With GW (G0W0 from PBE), we obtain for trigonal ordered MoS₀.₅Se₁.₅ (P3m1) (+1.5% (0001) biaxial strain, out-of-plane dimension fixed) a computed direct band gap of 1.503 eV.
With LAK, we obtain for Sr3Zr2O7 (I4/mmm) (on the lattice of Sr3Ti2O7) a hole eff. mass (directional harmonic avg.) of 1.369 m_0.
Calculations on B2 ZrCu with r²SCAN (remark: doubtful) yield a magnetic moment per atom of 0.00 μB/atom.
Calculations on trigonal Zn₂CdMgS₄ (P3m1) with LDA yield a cell volume per atom of 21.0 Å3/atom.
With SevenNet-0 (machine-learned potential), we obtain for a two-dimensional (2D) nanosheet of TiSe₂ (fixed TiS₂ cell) a min. optical phonon freq. at Γ (imag. as negative) of 104.1 1/cm.
Calculations on orthorhombic Ti₂PbBaO₆ (Amm2) (-1.5% (001) biaxial strain) with PBE yield a cell volume per atom of 12.8 Å3/atom.
Calculations on trigonal SiC (P3m1) with PET-MAD-S 1.6 (machine-learned potential) yield an elastic tensor component C44 of 124.3 GPa, a Poisson's ratio (Voigt–Reuss–Hill average) of 0.176, a polycrystalline longitudinal elastic wave velocity v_l of 11.54 km/s, a polycrystalline shear wave velocity of 7.237 km/s and a Debye temperature from elastic constants of 1080 K. Experimentally, SiC (adamantine) has a Debye temperature of 1185 K (single crystal). Experimentally, SiC (phase not stated) has a Poisson's ratio of 0.19 (ceramic, sintered), a longitudinal speed of sound of 11.6 km/s and a transverse speed of sound of 7.27 km/s.
With PET-OMat-S (machine-learned potential), we obtain for akimotoite (MgSiO₃) (-3% (0001) biaxial strain) a cell volume per atom of 8.6 Å3/atom. Experimentally, unstrained MgSiO3 (R-3) has a volume of 8.75 Å³/atom (diffraction).
With mBJ, we obtain for tetragonal ordered GaP₀.₂As₀.₈ (I4̄) (+1.5% (001) biaxial strain, out-of-plane dimension fixed) a computed band gap E_g of 1.22 eV. When unstrained GaP0.2As0.8 (alloy, F-43m) is measured, the band gap is 1.65 eV (300 K, direct, electroreflectance).
Calculations on monoclinic SnSi₂O₆ (C2) (uniaxially strained by +3% along [100], zero transverse strain) with HSE06 yield a computed direct band gap of 5.412 eV.
With PBE, we obtain for a sheet of BiInSTe2 an average nearest-neighbor distance of 2.906 Å, a z_max − z_min of the atomic positions of 7.124 Å, a length of lattice vector a of 4.188 Å and a ⟨d⟩ from the In site to its 3 NNs of 2.653 Å.
Calculations on trigonal PbSi₃C₂Ge₂ (P3m1) with rev-vdW-DF2 yield a length of lattice vector a of 3.192 Å, a lattice constant c of 15.06 Å, a crystal density of 5.759 g/cm³, an average nearest-neighbor distance of 2.164 Å, a smallest first-neighbour distance of lead of 2.452 Å and a maximum first-shell bond length around lead of 2.452 Å.
Calculations on monoclinic ordered Sn₀.₂₅Si₀.₇₅O₂ (C2) with rigid-ion Morse (force field) (remark: without LO-TO splitting) yield a maximum zone-center phonon frequency (no LO-TO splitting) of 1057 1/cm.
With PBE, we obtain for monoclinic NiPdCo₂Ge₄ (Pm) (+1% strain applied along the [010] axis) a density of states N(E) averaged over approximately E_F ± 0.2 eV of 0.300 states/eV per atom.
Calculations on ZrTiBr3Cl3 (P31m) (-0.5% biaxial strain in the (0001) plane) with PBE+D3(BJ) yield a density of states N(E) averaged over approximately E_F ± 0.2 eV of 0.537 states/eV per atom, a degree of spin polarisation around E_F of 80.17 %, a largest atomic spin magnetic moment of 0.322 μB, an elastic strain energy of 0.225 meV atom⁻¹ and an average in-plane stress (tensile positive) of -0.134 GPa.
Calculations on BaPt3O6 (Cmmm) with MACE-MPA-0 (machine-learned potential) yield a min. optical phonon freq. at Γ (imag. as negative) of 69.62 1/cm.